| Formula | Space group | System | Method | Volume [Å³ per atom] | measured |
|---|---|---|---|---|---|
| Zr-Fe-Ga compound Zr₂Fe₃Ga | P6₃/mmc, No. 194 | (10-10) in-plane biaxial strain of +0.8% | SevenNet-l3i5 (machine-learned potential) | 15.1 | - |
| willemite-II silicon nitride | - | - | PW91 | 9.9 | Si3N4 (P63/m): volume 10.40 Å³/atom (295 K, diffraction) |
| Li₂Mn₃GaO₈ (lithium manganese gallium oxide) | R-3m, No. 166 | external pressure of 16 GPa | DFT (r2SCAN) | 8.8 | - |
| W₄SeTe₇ | Pm, No. 6 | - | rVV10 | 26.0 | - |
| barium vanadium sulfide | P6₃/mmc, No. 194 | - | DFT-PBEsol | 20.9 | volume 21.97 Å³/atom (diffraction) |
| α-titanium monoxide | C2/m, No. 12 | (001) in-plane biaxial strain of +2% | DFT-PBEsol | 10.7 | unstrained TiO (C2/m): volume 10.80 Å³/atom (diffraction) |
| InGa₃Al₂As₆ (indium gallium aluminum arsenide) | P3m1, No. 156 | (11-20) in-plane biaxial strain of +1% | PET-OMAD-S (machine-learned potential) | 24.0 | - |
| Nb-Sn compound NbSn₂ | Fddd, No. 70 | - | DFT-PBE | 22.8 | volume 22.12 Å³/atom (diffraction) |